Crystal & Space group & Case & Theory & Remark & Result & observed \\
\hline
sodium lithium tin oxide NaLiSnO3 & No. 5 & - & r²SCAN & - & mean electronic dielectric constant ε∞ 2.988; direction-averaged n(0) 1.729 & - \\
barium lutetium oxide Ba3Lu2O6 & No. 139 & - & r²SCAN & - & length of lattice vector a 4.296 Å; lattice constant c 21.44 Å; crystallographic density Dx 7.201 g/cm^3; average distance from each atom to its closest neighbor 2.264 Å & - \\
Pt3CuAl2 & P4/mmm & - & PBEsol & - & atomic volume 13.9 Å³/atom & - \\
LuAu4In & Cmmm & - & HSE06 & - & density of states within about 0.2 eV of the Fermi energy 0.268 states/eV per atom & - \\
Sr4Sb2O & No. 107 & uniaxial strain ε = -2% along [001] & HSE06 & - & calculated min. direct gap 1.664 eV & - \\
Ge7C9 & P3m1 & - & PBEsol & - & C44 108.2 GPa; ν_VRH 0.204; longitudinal wave velocity of the polycrystalline aggregate 8.014 km s⁻¹; polycrystalline transverse sound velocity 4.886 km s⁻¹; elastic Debye temperature θD 715.4 K & - \\
Sc2ZrAl6 intermetallic & No. 191 & - & r²SCAN & - & ΔEf -0.52 eV atom⁻¹ & - \\
calcium yttrium copper sulfide CaYCuS3 & No. 12 & - & SG4 & - & ΔEf -1.58 eV atom⁻¹ & - \\
L12 Fe3Pt & Pm-3m & - & r²SCAN & without LO-TO splitting & highest phonon wavenumber at q = 0 (without LO–TO splitting) 276 cm^-1 & - \\
magnesium copper boride MgCu3B & No. 194 & - & LAK & - & calculated energy gap 0.00 eV & - \\
MnCo intermetallic & No. 51 & biaxial ε∥ = -0.5%, (001) plane & PBEsol & - & lowest optical-branch frequency at the BZ center (negative for an imaginary mode) 159.8 cm^-1 & - \\
barium iron bismuth oxide Ba3FeBi2O9 & No. 164 & +6.75% [11-20]/[1-100] shear strain & HSE06 & - & calculated energy gap 0.00 eV & - \\
Ge4AsP3 & I4mm & - & r²SCAN & - & crystallographic density Dx 5.152 g/cm^3; average distance from each atom to its closest neighbor 2.404 Å; length of lattice vector a 5.065 Å; lattice constant c 11.52 Å; P–neighbour distance averaged over the 5 closest atoms 2.535 Å; As–neighbour distance averaged over the 5 closest atoms 2.565 Å & - \\
Ga3AlSb2As2 & No. 42 & - & PET-OMat-S (machine-learned potential) & - & Voigt–Reuss–Hill shear modulus 33.45 GPa; E_Hill 82.72 GPa; ν_VRH 0.236; Vickers hardness HV from an empirical formula 5.051 GPa; longitudinal wave velocity of the polycrystalline aggregate 4.463 km s⁻¹; polycrystalline transverse sound velocity 2.622 km s⁻¹ & - \\
nickel boride NiB & No. 63 & - & PET-OMAD-S (machine-learned potential) & without LO-TO splitting & highest phonon wavenumber at q = 0 (without LO–TO splitting) 770 cm^-1 & - \\
TlMgInI2Br4 & No. 5 & - & LDA & - & reciprocal of the direction-averaged inverse hole effective mass 0.766 mₑ & - \\
TaSe2H & R3m & - & SOGGA11-X & - & calculated energy gap 3.90 eV & - \\
wurtzite BeTe & - & biaxial ε∥ = -1.2%, (0001) plane & r²SCAN & - & (0001) out-of-plane strain 0.371 % & - \\
Sn6SiC & No. 156 & +1.5% biaxial strain in (0001), no Poisson relaxation & PET-OMat-S (machine-learned potential) & - & lowest optical-branch frequency at the BZ center (negative for an imaginary mode) 19.54 cm^-1 & - \\
ZrNbRe2 & P4/mmm & +2.25% shear strain between [100] and [001] & PBEsol & - & lowest optical-branch frequency at the BZ center (negative for an imaginary mode) 126.2 cm^-1 & - \\
Pb4MgSe4Te & No. 44 & lattice fixed to that of Hg4MgSe4Te & HSE06 & doubtful & calculated energy gap 0.26 eV & - \\
molybdenum chromium boride MoCrB2 & No. 38 & - & r²SCAN & without LO-TO splitting & highest phonon wavenumber at q = 0 (without LO–TO splitting) 782 cm^-1 & - \\
Mo4B2SnGe & No. 187 & - & HSE06 & - & density of states within about 0.2 eV of the Fermi energy 0.371 states/eV per atom & - \\
Zn3SeTe2 & Imm2 & - & HISS & - & calculated min. direct gap 2.458 eV & - \\
rhombohedral KNbO3 & No. 160 & biaxial ε∥ = +1%, (10-10) plane & PBEsol & - & atomic volume 13.0 Å³/atom & unstrained KNbO3 (P4mm): volume 12.98 Å³/atom (diffraction) \\
magnesium mercury selenide MgHgSe2 & No. 115 & biaxial ε∥ = +3.6%, (001) plane & PBEsol & without LO-TO splitting & highest phonon wavenumber at q = 0 (without LO–TO splitting) 274 cm^-1 & - \\
CuAlTe2 & I-42d & +1.5% biaxial strain in the (100) plane & MACE-MPA-0+D3(BJ) (machine-learned potential) & - & atomic volume 27.4 Å³/atom & - \\
wurtzite SiGe & No. 186 & biaxial ε∥ = +2.4%, (0001) plane & Tersoff (force field) & - & E_strain 14.72 meV atom⁻¹; average in-plane stress (tensile positive) 4.451 GPa & - \\
GaAl3P2As2 & No. 160 & lattice fixed to that of GaAl3P2Sb2 & SevenNet-0 (machine-learned potential) & - & lowest optical-branch frequency at the BZ center (negative for an imaginary mode) 63.62 cm^-1 & - \\
cobalt boride CoB & No. 141 & - & r²SCAN & - & atomic volume 7.6 Å³/atom & CoB (Pnma): volume 7.86 Å³/atom (diffraction) \\
Zn3STe2 & P3m1 & - & r²SCAN & - & length of lattice vector a 4.165 Å; lattice constant c 10.18 Å; crystallographic density Dx 5.249 g/cm^3; average distance from each atom to its closest neighbor 2.488 Å & - \\
InGaN2 & R3m & - & PBEsol on HSE06 bands + spin-orbit coupling & - & μn (directional avg., T = 300 K) 3070 cm² V⁻¹ s⁻¹; μe,ab (300 K) 3020 cm² V⁻¹ s⁻¹; 300 K electron mobility along the crystallographic c-axis 3169 cm² V⁻¹ s⁻¹; mean electron mobility in the plane of strain at 300 K 3020 cm² V⁻¹ s⁻¹; mobility of electrons along the normal to the strained plane at T = 300 K 3169 cm² V⁻¹ s⁻¹; directionally averaged hole mobility at 300 K 92.40 cm² V⁻¹ s⁻¹ & - \\